- kyanite (Al2SiO5) in P-1: hybrid DFT (HSE06) theoretical minimum direct energy gap 7.82 eV [experimental value: band gap = 9.4 eV (kyanite, 300 K, normal-incidence specular reflectance)]
- Pb2SiO6 in C2/c: hybrid DFT (HSE06) theoretical minimum direct energy gap 1.54 eV, theoretical Eg (with SOC) 1.36 eV
- BaAl2O(BO3)2 in R32: hybrid DFT (HSE06) theoretical minimum direct energy gap 6.45 eV [experimental value: optical gap = 6.19 eV]
- Cu2SnTe3 in Imm2: hybrid DFT (HSE06) theoretical minimum direct energy gap 0.30 eV, theoretical Eg (with SOC) 0.00 eV
- K2EuWO4(PO4) in Ibca: DFT (r2SCAN) theoretical minimum direct energy gap 0.70 eV
- NiC6ON2H4Cl2 in P2/c: hybrid DFT (HSE06) theoretical minimum direct energy gap 2.84 eV
- MgZnTeSe in R3m: hybrid DFT (HSE06) theoretical minimum direct energy gap 2.53 eV, theoretical Eg (with SOC) 2.24 eV
- B1 zinc(II) oxide: hybrid DFT (HSE06) theoretical minimum direct energy gap 4.05 eV [experimental value: ZnO (P63mc): band gap = 3.2 eV (bulk)]
- BiSbTe3 in P2/m: hybrid DFT (HSE06) theoretical minimum direct energy gap 0.63 eV
- Cu2FeSiSe4 in I-42m: hybrid DFT (HSE06) theoretical minimum direct energy gap 2.23 eV
- Cu2ZnSnS4 in Pmn21: hybrid DFT (HSE06) theoretical minimum direct energy gap 1.34 eV, density 4.51 g/cm3, E_hull (compound itself excluded from the hull) 7 meV/atom [experimental value: Cu2ZnSnS4 (tetragonal, I-4): density = 4.49 g/cm³ (directly measured density)]
- HfZr2Se6 in P-3m1: hybrid DFT (HSE06) theoretical minimum direct energy gap 1.86 eV, theoretical Eg (with SOC) 0.93 eV